Simulation summary

At the DFT-PBE level, Pd2GeSi (space group P21) shows a V/N of 16 Å^3/atom.
According to DFT (LDA), α-tin has a V/N of 34 Å^3/atom. When it is measured, the volume is 34.19 Å³/atom (diffraction).
At the rev-vdW-DF2 level, SrAl<sub>2</sub>Si<sub>2</sub> (space group P-3m1) shows a V/N of 22 Å^3/atom.
At the PBE+D3 level, In3P2As (space group P3m1) shows a V/N of 27 Å^3/atom.
According to SevenNet-0+D3(BJ) (machine-learned potential), hexagonal gallium(III) phosphide (-1% axial strain in the [11-20] direction) has a V/N of 20 Å^3/atom. In the lab, unstrained GaP (F-43m) shows a volume of 20.24 Å³/atom (diffraction).
According to PET-OMAD-S (machine-learned potential), W<sub>2</sub>MoO<sub>9</sub> (space group Cmmm) (under biaxial strain of +2.25% in the (001) plane) has a V/N of 16 Å^3/atom.
According to PW91, ordered ZnS<sub>0.8</sub>Se<sub>0.2</sub> (space group R3m) has a V/N of 21 Å^3/atom.
At the SCAN level, NbW (space group Pm-3m) shows a V/N of 17 Å^3/atom.
At the DFT-PBE level, HfNbC<sub>2</sub> (space group P4/mmm) shows a V/N of 12 Å^3/atom.
According to DFT (r2SCAN), wurtzite silicon carbide (at a pressure of 10 GPa) has a V/N of 10 Å^3/atom. As measured, SiC (P63mc) at ambient pressure has a volume of 10.34 Å³/atom (diffraction).
According to DFT-PBEsol, InAl6N5As2 (space group Imm2) has a V/N of 14 Å^3/atom.
According to BLYP, ordered RbBr<sub>0.5</sub>I<sub>0.5</sub> (space group P4/mmm) has a V/N of 50 Å^3/atom.
At the DFT-PBEsol level, Ga<sub>7</sub>N<sub>4</sub>P<sub>3</sub> (space group R3m) (+1% axial strain in the [0001] direction) shows a V/N of 15 Å^3/atom.
At the PET-OMat-S (machine-learned potential) level, ordered CdS<sub>0.5</sub>Se<sub>0.5</sub> (space group P3m1) shows a V/N of 28 Å^3/atom.
At the DFT-PBE level, Ti2Ta2NbCo5 (space group P4/mmm) (-1.5% biaxial strain in the (110) plane) shows a V/N of 14 Å^3/atom.
According to DFT-PBE, CoAuSn8 (space group C222) has a V/N of 25 Å^3/atom.
At the MACE-MPA-0 (machine-learned potential) level, Li<sub>4</sub>Cu<sub>2</sub>GeSb (space group P-4m2) shows a V/N of 15 Å^3/atom.
At the DFT-PBE level, ordered Hf<sub>0.375</sub>Ti<sub>0.625</sub>N (space group Pmmm) (-0.8% axial strain in the [100] direction) shows a V/N of 10 Å^3/atom.
At the r2SCAN+SOC level, CuAu-ordered GaSb<sub>0.5</sub>As<sub>0.5</sub> shows a V/N of 26 Å^3/atom.
At the PET-OMAD-S (machine-learned potential) level, ordered Bi<sub>2</sub>Se<sub>0.75</sub>S<sub>0.25</sub> (space group P3m1) (+0.8% axial strain in the [0001] direction) shows a V/N of 30 Å^3/atom.
At the DFT-PBEsol level, Mn5Fe3 (space group I4/mmm) (remark: doubtful) shows a V/N of 10 Å^3/atom.
At the DFT-PBE level, FeCoNi<sub>2</sub> (space group F-43m) shows a V/N of 11 Å^3/atom.
At the PW91 level, ordered Sn<sub>0.5</sub>Si<sub>0.5</sub>O<sub>2</sub> (space group Cmmm) shows a V/N of 10 Å^3/atom.
At the DFT-PBE level, AlGa<sub>5</sub>P<sub>6</sub> (space group Cm) (under biaxial strain of +1% in the (100) plane) shows a V/N of 21 Å^3/atom.
At the revPBE level, L12 Pd<sub>3</sub>Au shows a V/N of 16 Å^3/atom.
According to PET-OMat-S (machine-learned potential), Cs<sub>2</sub>AgYCl<sub>6</sub> (space group Fm-3m) has a V/N of 32 Å^3/atom.
According to PET-OMAD-S (machine-learned potential), Zr<sub>2</sub>SnPtS<sub>8</sub> (space group C2/m) has a V/N of 22 Å^3/atom.
At the DFT (r2SCAN) level, ordered PbS<sub>0.4</sub>Se<sub>0.6</sub> (space group R-3m) shows a V/N of 28 Å^3/atom.
At the rVV10 level, WMoTe4 (space group P-6m2) shows a V/N of 27 Å^3/atom.
At the PET-MAD-S 1.6 (machine-learned potential) level, WMo<sub>2</sub> (space group P-3m1) (under biaxial strain of -0.5% in the (0001) plane) shows a V/N of 16 Å^3/atom.
At the DFT-PBE level, AlIn (space group P4/mmm) shows a V/N of 22 Å^3/atom.
At the DFT-PBEsol level, NaSb (space group P4/mmm) (under biaxial strain of -1% in the (001) plane) shows a V/N of 25 Å^3/atom. Experiment gives unstrained NaSb (P21/c) a volume of 29.80 Å³/atom (diffraction).